Simulation summary

When Ge2Si5C5 (space group Cm) is calculated with r²SCAN (remark: doubtful), the mean density of states in a window of roughly ±0.4 eV centred on E_F is 0.102 states/eV per atom.
In experiments on LaVO3 (Pnma), the ordered moment is 1.2 μB (for V). When LaVO3 (space group Pnma) is calculated with r²SCAN+rVV10, the maximum spin magnetic moment on a single atom is 1.804 μB.
When HfPtS2Se2 (space group Pm) (sheared by +2.25% between the [010] and [100] axes) is calculated with GW (G0W0 from PBE), the theoretical band gap is 1.07 eV.
When Li3In (space group Fm-3m) is calculated with LDA, the mean atomic volume is 16.8 Å³ per atom.
When spinel MnRh2O4 is calculated with r²SCAN, the magnetic moment is 0.00 Bohr magnetons per atom.
We ran PBE on ScBi2FeO6 (space group R3) (+0.75% axial strain in the [0001] direction) (remark: not the ground state) and found that its magnetic moment is 0.50 Bohr magnetons per atom.
When ordered GaSb0.25As0.75 (space group I-42m) is calculated with PBE, the mean atomic volume is 25.3 Å³ per atom.
As measured, Ti (P63/mmc) has a volume of 17.64 Å³/atom (diffraction). We ran MEAM (force field) on α-Ti (space group P63/mmc) and found that its mean atomic volume is 17.4 Å³ per atom.